DFT results

r2SCAN+rVV10 gives Tl₄ScOsO₄F₄ in Cmmm a volume of 16.6 Å³/atom.
r2SCAN+U predicts that Sr₈YV₃O₁₆ in P4/m has a volume of 14.0 Å³/atom.
r2SCAN+rVV10 gives CsInPo2 in I4/mcm a volume of 41.1 Å³/atom.
r2SCAN+U gives CaNiIn2O5 in C2/m a volume of 11.9 Å³/atom.
r2SCAN gives Mn2Pd in I4/mmm a volume of 14.9 Å³/atom.
r2SCAN+rVV10 predicts that ZrNO4 in P-1 has a volume of 12.6 Å³/atom.
r2SCAN gives AlB₈ in P1̄ a volume of 8.0 Å³/atom.
r2SCAN+rVV10 gives Mo₂CoAs₃ in R3̄m a volume of 15.3 Å³/atom.
r2SCAN gives Na₂Fe₃Al₃H₁₈ in C2 a volume of 9.2 Å³/atom.
r2SCAN+rVV10 gives Bi₃InTe₆ in P2₁/m a volume of 35.5 Å³/atom.
r2SCAN predicts that Ba₂MnAlN₃ in P1̄ has a volume of 17.1 Å³/atom.
PBEsol gives Y₂MgCo₅Ni₄ in R3m a volume of 13.4 Å³/atom.
r2SCAN predicts that Ba₃Ir₂O₉ in P6₃/mmc has a volume of 14.6 Å³/atom.
r2SCAN predicts that silver indium sulfide (AgInS₂) in Fd3̄m has a volume of 19.9 Å³/atom. When AgInS2 (R-3m) is measured, the volume is 19.76 Å³/atom (diffraction).
r2SCAN gives HfInGa₂ in I4/mmm a volume of 18.7 Å³/atom.
r2SCAN+rVV10 predicts that tetragonal iron(II) sulfide has a volume of 18.4 Å³/atom. Measurements on it find a volume of 17.03 Å³/atom (298 K, diffraction).
r2SCAN+U+rVV10 predicts that Cs₄AgCu(HF₂)F₇ in Pmmm has a volume of 19.6 Å³/atom.
r2SCAN+rVV10 predicts that GaMoSbSe₅ in P1̄ has a volume of 24.5 Å³/atom.
r2SCAN+rVV10 predicts that Sn₂NbSiS₆ in P1 has a volume of 22.6 Å³/atom.
r2SCAN+rVV10 gives Mg₂(BO₃)(OH) in Pnma a volume of 8.8 Å³/atom.
r2SCAN predicts that YCu3O6 in P31m has a volume of 10.6 Å³/atom.
r2SCAN predicts that Au₂RuO₅ in Imma has a volume of 14.5 Å³/atom.
r2SCAN+rVV10 predicts that Mo₂Se₅ in P1 has a volume of 23.9 Å³/atom.
r2SCAN predicts that Ba₂Sr₂MnFeTa₂O₁₂ in C2/m has a volume of 13.0 Å³/atom.